Simulation summary

Compound; Symmetry; Case; Method; Remark; Result; experiment
hexagonal HgNb2; #194; -; MACE-MPA-0 (machine-learned potential); -; V/N 18.8 Å³/atom; -
rock-salt KCl; Fm-3m; -; r2SCAN; -; V/N 31.1 Å³/atom; volume 31.15 Å³/atom (diffraction)
γ-TiH; #131; -; PBEsol; -; V/N 9.7 Å³/atom; -
alpha-cristobalite SiO2; #92; -; LDA; -; calculated band gap 5.74 eV; SiO2 (α-quartz, P3121): band gap 8.9 eV
tetragonal Sr2SnGeF8; #99; -; r2SCAN+rVV10; doubtful; directionally averaged hole effective mass (harmonic mean) 3.934 mₑ; -
chalcopyrite ZnGeAs2; -; uniaxially strained by -2% along [001]; PBE; -; V/N 23.4 Å³/atom; unstrained ZnGeAs2 (I-42d): volume 22.40 Å³/atom (diffraction)
SnMgO2; -; sheet, isotropic in-plane strain of -2%; GLLB-SC; doubtful; directionally averaged hole effective mass (harmonic mean) 1.598 mₑ; -
hexagonal CuFe; #187; cell parameters taken from NiFe; SCAN; -; "N(E) within ~0.2 eV of EF 0.595 states/eV per atom; average band velocity magnitude at EF 4.502 10⁵ m/s; spin polarization near EF -48.45 %; largest atomic spin magnetic moment 2.698 Bohr magnetons"; unstrained Fe0.5Cu0.5 (alloy, Fm-3m): ordered moment 2.35 μB (for Fe, low-temperature saturation magnetization)